First-principles data

When tetragonal FeCo₂Si (No. 123) is calculated with r2SCAN meta-GGA, the μ_Co is 1.52 Bohr magnetons and the μ_Fe is 3.08 Bohr magnetons. When FeCo2Si (L2_1 full Heusler, Fm-3m) is measured, the ordered moment is 1.2 μB (for Co, 300 K, XMCD at L2) and the ordered moment is 2.6 μB (for Fe, 300 K, XMCD at L2). When Sc5VRu6 (Cmmm) is calculated with r2SCAN meta-GGA, the Drude plasma energy ħΩ_p is 5.56 eV, the Fermi velocity vF (rms) is 5.36 ×10⁵ m/s, the product of resistivity and mean free path is 9.42 ×10⁻¹⁶ Ω m², the ħω_p,min is 5.39 eV, the largest intraband plasma frequency is 5.85 eV and the resistivity scaling figure of merit ρλ for the best axis is 8.86 ×10⁻¹⁶ Ω m².